Calculated properties

At the r²SCAN level, rhombohedral Sn₂K₂O₃ shows a highest hole effective mass in any crystal direction of 0.42 m_e, a separation ΔE between the top valence band and the next lower band at the hole band edge of 2.27 eV, a minimum interband spacing to the next-higher band over near-edge electron states of 0.00 eV, a closest approach in energy of the top valence band to the next lower band around the VBM of 2.17 eV and a heavier-carrier mean m* of 0.48 m_e.
At the r²SCAN level, Sn₃NiAc (Cmmm) shows a volumetric mass density of 8.33 g/cm³, an energy relative to competing phases of -16 meV/atom, an E_coh of 4.14 eV atom⁻¹ and a density of states at the Fermi level of 0.31 per eV per atom.
At the r²SCAN level, Pb₃MgLi₂ (P4/mmm) (wavelength: 413, thickness: 10) shows a b* of 18, a CIELAB chroma of 19, a solar absorption efficiency of a flat surface of 11 %, a luminous transmittance in daylight (10 nm film) of 46 %, a photon-energy span of the hyperbolic band of 0.00 eV and a variation of reflectance R with polarisation at 413 nm of 9 points.
According to r2SCAN+rVV10, Sn3Te2I2 (R-3m) has a net magnetization of 0.00 Bohr magnetons per atom.
At the DD-r2SCANH with spin-orbit coupling level, CaTl₂O₂ (R-3m) shows a calculated electronic band gap of 2.67 eV.
At the r²SCAN level, PdBi2 (I4/mmm) shows an intrinsic resistivity at 300 K of 40.2 μΩ-cm.
At the r²SCAN level, CsB(OH)4·2H2O (Cc) shows a volumetric mass density of 2.65 g/cm³, an energy relative to competing phases of -13 meV/atom and an E_coh of 4.09 eV atom⁻¹. In the lab, CsB(OH)4(H2O)2 (α, I-4) shows a density of 2.51 g/cm³.
At the r²SCAN level, Fe6GeSi (Fm-3m) shows a maximum local moment m_max of 2.69 μ_B, a saturation magnetization of 1.87 T, an absolute spin polarisation at the Fermi level of 5 % and a min(E_non-FM) − E_FM of 146 meV per magnetic atom.
At the PBEsol, at 300 K with vibrations level, AlZnAg (Pnma) shows a mean atomic volume at T = 300 K from the PBEsol functional with lattice vibrations of 15.78 Å^3/atom.
At the r2SCAN+rVV10 level, LuHf2Ru3Si3 (Ama2) shows a current spin polarisation (positive for majority spin) of 0.0 %, an RMS Fermi velocity v_F,rms of 5.25 10⁵ m/s, a lowest Drude plasma frequency in any crystal direction of 1.44 eV, a resistivity–mean free path product of 21.9 10⁻¹⁶ Ω m², a ρλ along the best axis of 8.7 10⁻¹⁶ Ω m² and a ρλ along the worst axis of 94.9 10⁻¹⁶ Ω m².
At the r²SCAN level, CaNaP (P4/nmm) shows an average volume per atom of 22.9 Å^3/atom.
According to r²SCAN, HfCu₄S₄ (P-43m) has an average volume per atom of 18.2 Å^3/atom.
At the HSE level, K₃B₆O₁₀Cl (R3m) shows a calculated electronic band gap of 6.93 eV.
According to r²SCAN, SiP (Fm-3m) has a calculated electronic band gap of 0.00 eV. In the lab, SiP (Cmc21) shows a band gap of 1.71 eV.
At the r2SCAN+rVV10 level, Pb₂RbBr₅ (I4/mcm) shows a volumetric mass density of 5.88 g/cm³, an energy relative to competing phases of -22 meV/atom and an E_coh of 3.13 eV atom⁻¹.
According to r²SCAN, FeB-type NiY has an average C_abs/V of a small sphere in water (λ = 700–1350 nm) of 4.8 μm² per μm³ and an average C_abs/V of a small sphere in water (λ = 400–700 nm) of 16.6 μm² per μm³.
According to r²SCAN, CoTaLiH₅ (Imm2) has a maximum local moment m_max of 1.00 μ_B, a saturation magnetization of 0.40 T, an absolute spin polarisation at the Fermi level of 72 % and a min(E_non-FM) − E_FM of 26 meV per magnetic atom.
At the r2SCAN+rVV10 level, Rb₂C₂ (P-62m) shows a volumetric mass density of 3.03 g/cm³, an energy relative to competing phases of 219 meV/atom and an E_coh of 4.08 eV atom⁻¹.
According to r²SCAN, Li4Mg2ON2 (P-3m1) has an average volume per atom of 9.8 Å^3/atom.
At the r²SCAN level, InY₃O₆ (Ia-3) shows a volumetric mass density of 5.47 g/cm³, an energy relative to competing phases of 30 meV/atom and an E_coh of 6.52 eV atom⁻¹.
At the r2SCAN's bands fitted to HSE06's (with spin-orbit coupling) level, LiCu3O2 (R-3m) (temperature: 300, bands: hse06, carriers: holes, doping: 19) shows a HSE06+SOC band gap of the bands used of 2.54 eV.
At the r2SCAN, for the best-conducting or the mean polarisation level, Mo₂YSi₂C (P4/mmm) shows a first plasmon energy E_p (best-conducting or mean polarisation) of 18.22 eV.
At the r²SCAN level, Ba3ZnMoO7 (Cmcm) shows a formation energy per atom of -2.64 eV atom⁻¹.
According to HSE, Ag2SeO3 (Cm) has a calculated electronic band gap of 3.37 eV. In the lab, Ag2SeO3 (P21/c) shows a band gap of 3.72 eV (powder, diffuse reflectance).
According to r²SCAN, Li5PtBi2 (P-4m2) has a formation energy per atom of -0.55 eV atom⁻¹.
According to r²SCAN, YbY2Th2 (R-3m) has a net magnetization of 0.15 Bohr magnetons per atom.
At the r²SCAN level, WKRbO₄ (Cm) shows a high-frequency relative permittivity of 2.54, a lowest optical phonon frequency at Γ of 34 cm^-1 and an ω_max(Γ) with LO–TO splitting of 941 cm^-1.
According to r²SCAN, CsLaAg2Hg2 (P-3m1) has a net magnetization of 0.00 Bohr magnetons per atom.
According to GGA-PBEsol, La3Y (Pm-3m) has a PBEsol orientation-averaged coefficient of linear thermal expansion α at 300 K in the full quasiharmonic approximation of 7.3 10⁻⁶/K and a proportion of the expansion from γ > 0 modes offset by γ < 0 modes at 300 K in PBEsol of 9 %.
At the r2SCAN+rVV10 level, ordered CsBr₀.₅Cl₂.₅ (P2₁/m) shows a volumetric mass density of 3.25 g/cm³, an energy relative to competing phases of 6 meV/atom and an E_coh of 2.53 eV atom⁻¹.
At the r2SCAN+rVV10, averaged at 300 K level, SnI₂ (P-3m1) shows an avg. m_h* of 0.92 m_e.
According to the Bethe-Salpeter equation (on r2SCAN's bands, from G0W0's gap), thortveitite-type In₂Si₂O₇ (gap: G0W0) has a calculated first bright exciton energy (based on the G0W0 gap) of 5.35 eV.